According to PET-MAD-S 1.6 (machine-learned potential), GaZn5 (#187) (-1.5% uniaxial deformation along [1-100]) has an energy relative to the unstrained cell of 0.565 meV/atom and a uniaxial stress, positive in tension of -0.819 GPa.

According to PBE+D3(BJ), α-vanadium pentoxide (#59) (at 0.5 GPa) has a calculated smallest direct gap of 1.994 eV. In experiments on V2O5 (Pmmn) at ambient pressure, the smallest direct gap is 2.3 eV (powder, diffuse reflectance).